Computed values

According to r²SCAN, perovskite GdScO3 has a mean atomic volume of 12.5 Å3/atom. In experiments on it, the volume is 12.47 Å³/atom (diffraction).
At the r2SCAN+rVV10 level, kröhnkite-type Na2Cd(SO4)2·2H2O shows a compression modulus of 49 GPa.